{"formula": "scandium chromium oxide Sc3CrO6", "sg": "No. 148", "xc": "MS2", "remark": "without LO-TO splitting", "highest phonon wavenumber at q = 0 (without LO–TO splitting) [1/cm]": 696}
{"formula": "KInSe2", "sg": "C2/c", "xc": "r²SCAN", "cohesive energy per atom [eV atom⁻¹]": 3.19}
{"formula": "C40 NbSi2", "sg": "No. 180", "measured": "a = 4.79, c = 6.59 Å", "xc": "r2SCANh", "lattice parameter a [Å]": 4.779, "unit-cell edge length c [Å]": 6.571}
{"formula": "3R-LaCuO2", "measured": "a = 3.83, c = 17.1 Å (diffraction)", "xc": "revPBE+D3", "lattice parameter a [Å]": 3.825, "unit-cell edge length c [Å]": 17.054}
{"formula": "β-Ti3Au", "sg": "Pm-3n", "measured": "volume = 16.54 Å³/atom (diffraction)", "xc": "revPBE", "atomic volume [Å^3/atom]": 17.0}
{"formula": "filled skutterudite LaRu4P12", "xc": "HSE06", "heat of formation [eV atom⁻¹]": -0.86}
{"formula": "ytterbium boride YbB6", "sg": "No. 221", "xc": "optB88-vdW", "atomic volume [Å^3/atom]": 10.0}
{"formula": "thenardite (Na2SO4)", "sg": "No. 70", "measured": "a = 5.86 Å (oF56, on the paper's own axes)", "xc": "revPBE", "lattice parameter a [Å]": 6.050, "b-axis length [Å]": 10.195, "unit-cell edge length c [Å]": 12.704}